DFT results

* monoclinic Si$_{5}$GeN$_{8}$ (space group Pm), oxygen atom occupying a nitrogen lattice site (site 1 of 8), 1 in every 16 substituted: MACE-MPA-0+D3(BJ) (machine-learned potential) substitutional energy -1.86 eV
* orthorhombic silica (space group Pna2$_{1}$), (100) surface, 10.3 Å slab: HSE06@PBE calculated band gap 4.16 eV [observed: bulk SiO2 (phase not stated): band gap 9.0 eV (indirect)]
* YCoO3 (space group R-3c): PBE (remark: doubtful: the gap is so narrow that the bands may be inverted) reciprocal of the direction-averaged inverse hole effective mass 2.693 m0
* tetragonal Al$_{2}$Rh (space group P4/mmm), neutral rhodium self-interstitial, 24-atom simulation cell: PBEsol average DOS within approximately ±0.4 eV of the Fermi level 0.352 states/eV per atom
* germanium diiodide, neutral iodine vacancy in a sheet, 36-atom simulation cell: rSCAN electron affinity (EA) 4.36 eV
* double perovskite BYNO, (110) surface, 5.9 Å slab: WC electron affinity (EA) 2.05 eV
* orthorhombic TaNbP$_{2}$ (space group Imm2), (100) surface, 6.7 Å slab: PBE vacuum work function 4.67 eV
* orthorhombic NbMoS$_{4}$ (space group Pmma): PBE+D3(BJ) lattice parameter along the a axis 11.88 Å, cell parameter along the b axis 3.231 Å, c lattice constant 5.605 Å, crystallographic density D$_{x}$ 4.896 g cm⁻³, average nearest-neighbor distance ⟨d$_{NN}$⟩ 2.417 Å, mean interlayer d-spacing 5.938 Å
* ferroelectric LiNbO3 (space group R3c): RPBE mean atomic volume 11.3 Å3/atom [observed: volume 10.62 Å³/atom (diffraction)]
* chalcopyrite cadmium germanium phosphide, (110) surface, 8.1 Å slab: HSE06@PBE electron affinity (EA) 4.21 eV [observed: CdGeP2 (chalcopyrite, I-42d): electron affinity 3.98 eV]
* pyrite-type cobalt diselenide, (001) surface, 11.7 Å slab: r²SCAN (remark: doubtful) vacuum work function 4.72 eV
* orthorhombic hafnium oxide (space group Pbca), (001) surface, 10.2 Å slab: PET-OMAD-S (machine-learned potential) surface formation energy 1.71 J/m2
* zinc-blende AlP (space group F-43m), (110) surface, 7.7 Å film: LDA calculated direct gap E$_{g}$,dir 1.716 eV [observed: bulk AlP (zincblende, F-43m): smallest direct gap 3.63 eV (at zone centre, extrapolated to 0 K)]
* alpha-PbO2-type germanium dioxide (space group Pbcn): HSE06@PBE calculated largest energy gap near the Fermi level 3.626 eV, calculated E$_{LUMO}$ − E$_{HOMO}$ 3.626 eV [observed: GeO2 (rutile, P42/mnm): band gap 4.68 eV]
* monoclinic Ta$_{3}$NbO$_{10}$ (space group Pm), fluorine atom occupying an oxygen lattice site (site 8 of 10), doped with 5% fluorine: LDA lattice parameter along the a axis 3.830 Å, cell parameter along the b axis 3.826 Å, c lattice constant 13.00 Å, mean dopant–neighbour distance over the 2 closest atoms 2.049 Å, relative change in mean atomic volume 0.729 %
* C54 titanium disilicide, (001) surface, 10.6 Å slab: PBEsol vacuum work function 3.79 eV [observed: TiSi2 (Fddd): work function 3.95 eV]